Simulation summary

When a 2D slab of β-hafnium nitride bromide (R-3m, No. 166) (1-layer slab) is calculated with r2SCAN+rVV10, the electron affinity χ is 4.24 eV.
When an arsenic dopant on a sulfur site (As_S) in C1 Ca1 Na4 S1 (P-6m2, No. 187) (site fraction 1/4) is calculated with DFT-LDA (remark: doubtful: it includes the strain energy of another functional's geometry), the energy of substitution is 2.41 eV.
We ran r2SCAN meta-GGA on Ag substituting for Ru (next to 8 Ru and 4 Ta) in TaNbRu6 (P4/mmm) (1 in 24) and found that its length of lattice vector a is 3.890 Å, its c-axis lattice parameter is 7.737 Å, its mean dopant-site bond length (CN = 12) is 2.790 Å and its relative change in mean atomic volume is 0.518 %.
When a titanium dopant on a tantalum site (Ti_Ta) (8-fold site) in B2 Ru5 Ta3 (P4/mbm, No. 127) (site fraction 1/12) is calculated with r2SCAN meta-GGA, the N(E) within ~0.4 eV of EF is 0.178 states/eV per atom.
When a C3 Ta2 V1(110) slab (I4/mmm, No. 139) (d_slab = 4.4 Å) is calculated with DFT (PBE), the workfunction is 3.44 eV.
We ran DFT (PBE) on an Ag1 Ti1(100) slab (P4/nmm, No. 129) (d_slab = 7.1 Å) and found that its workfunction is 3.63 eV.
When a cadmium dopant on an aluminum site (Cd_Al) in delafossite copper aluminum oxide (R-3m, No. 166) (site fraction 1/7) is calculated with PBEsol+D3(BJ), the calculated widest gap in the density of states around EF is 1.865 eV and the calculated HOMO-LUMO gap is 0.000 eV.
When the (110) surface of L10 PdNi (P4/mmm) (9.4 Å film) is calculated with MEAM (force field), the γ_surf is 1.72 J/m2.
We ran optB88-vdW on a hexagonal Ni3Sn(0001) slab (d_slab = 8.5 Å) (remark: doubtful: it includes the strain energy of another functional's geometry) and found that its γ_surf is 1.66 J/m2.
We ran PBE+D3(BJ) on N2 Pb1 Si1 (P3m1, No. 156) and found that its ΔEf is -0.15 eV atom⁻¹.
We ran MACE-MPA-0 (machine-learned potential) on Al1 Co3 Fe2 (P-3m1, No. 164) and found that its incompressibility is 208 GPa.
When Ti4V4Mn4FeCo3 (I4mm) is calculated with SevenNet-0 (machine-learned potential), the isotropic aggregate VS is 2.420 km s⁻¹ and the Debye temperature from elastic constants is 352.9 K.
We ran DFT (PBEsol) on a slab model of the (100) surface of Bi1 K1 Mg1 (around 7 Å in thickness, indices relative to the ordered structure's axes, outermost K exchanged for Tl) and found that its E_vac − E_VBM is 4.47 eV.
When a slab model of the (111) surface of Fe1 Ni3 (thickness ≈ 10 Å) is calculated with DFT (PBEsol), the N(E) within ~0.2 eV of EF is 0.842 states/eV per atom, the electron spin polarization in an energy window around EF is -66.45 % and the maximum atom-resolved spin moment is 2.994 Bohr magnetons.
We ran DFT (PBE) on a bismuth dopant on a tellurium site (Bi_Te) (site 2 of 3) in a sheet of ordered Sb2Se1.5Te1.5 (8.33% Bi-doped) (remark: doubtful: the moment doesn't fit the electron count, so bands are partly filled on this k-mesh) and found that its calculated widest gap in the density of states around EF is 0.491 eV and its calculated HOMO-LUMO gap is 0.000 eV.
When an ordered In0.5Al0.5N(11-20) slab (R3m, No. 160) (d_slab = 9.9 Å) is calculated with DFT-LDA, the E_vac − E_VBM is 5.48 eV.
When a copper dopant on a cobalt site (Cu_Co) in cobalt triphosphide skutterudite (site fraction 1/8) is calculated with DFT (PBE), the N(E) within ~0.4 eV of EF is 0.208 states/eV per atom.
When a neutral arsenic-on-phosphorus antisite defect (As_P) in Al3 As2 P1 (P3m1, No. 156) (24-atom host supercell, chemical potentials taken from the elemental phases) is calculated with PET-OMat-S (machine-learned potential), the defect formation enthalpy ΔHf is 0.26 eV.
We ran SCAN on the (010) surface of TiSnO4 (Cmmm) (10.1 Å film) (remark: doubtful: it includes the strain energy of another functional's geometry) and found that its γ_surf is 1.05 J/m2.
We ran r2SCAN meta-GGA on Mg4ZnO5 (R-3m) and found that its length of lattice vector a is 2.979 Å and its c-axis lattice parameter is 36.45 Å.
When the (001) surface of C54 TiSi2 (Fddd) (4.2 Å film) is calculated with DFT-LDA, the N(E) within ~0.2 eV of EF is 0.789 states/eV per atom.
When a neutral N vacancy (next to 3 Ta and 1 W) in TaWN2 (P3m1) (under +0.8% of biaxial strain in the (0001) plane, 32-atom cell, from the pure elements) is calculated with PW91 (remark: doubtful: it includes the strain energy of another functional's geometry), the defect formation enthalpy ΔHf is 1.91 eV.
We ran DFT (PBE) on WO3 (P4/nmm) and found that its isotropic aggregate VS is 3.595 km s⁻¹ and its Debye temperature from elastic constants is 488.9 K. Experiment gives WO3 (phase not stated) a Debye temperature of 380 K (1 to 55 K, calorimetric, heat capacity).
When C1 Hf2 N1 (R-3m, No. 166) is calculated with r2SCAN meta-GGA, the length of lattice vector a is 3.234 Å and the c-axis lattice parameter is 15.86 Å.
We ran r2SCAN meta-GGA on ordered AlSb0.75P0.25 (P-43m, No. 215) and found that its electron effective mass m* is 0.21 m_0.
When MgGeO3 (C2/m) is calculated with MACE-MPA-0 (machine-learned potential) (remark: without LO-TO splitting), the highest Γ-point phonon frequency is 769 cm-1. Measurements on MgGeO3 (R-3) find a highest zone-centre phonon of 722 cm⁻¹ (powder, Raman and infrared spectroscopy).
We ran DFT (PBE) on Na2LiCo3O6 (C2/m) (remark: doubtful) and found that its hole effective mass (harmonic mean over directions) is 4.481 m_0.
We ran DFT (PBEsol) on a Ni1 Si2 Zr1(100) slab (Pmn2_1, No. 31) (d_slab = 3.9 Å) and found that its N(E) within ~0.2 eV of EF is 0.440 states/eV per atom.
When Ta2VCN2 (Amm2) is calculated with rVV10 (remark: doubtful: it includes the strain energy of another functional's geometry), the ΔEf is -0.82 eV atom⁻¹.
When a neutral missing nitrogen atom (V_N) (site 1 of 8) in ordered Si0.5Ge2.5N4 (Pm, No. 6) (28 atoms per supercell) is calculated with DFT (PBEsol) (remark: doubtful: the moment doesn't fit the electron count, so bands are partly filled on this k-mesh), the total spin magnetic moment of the cell is 0.705 Bohr magnetons and the maximum atom-resolved spin moment is 0.126 Bohr magnetons.
When a strontium dopant on a barium site (Sr_Ba) in Ba1 P1 Pt1 (P2_13, No. 198) (site fraction 1/8) is calculated with DFT (PBE), the energy of substitution is 0.06 eV.
When the (11-20) surface of NaBiTe2 (R-3m) (9.0 Å film) is calculated with HSE06@PBE, the E_vac − E_VBM is 5.26 eV.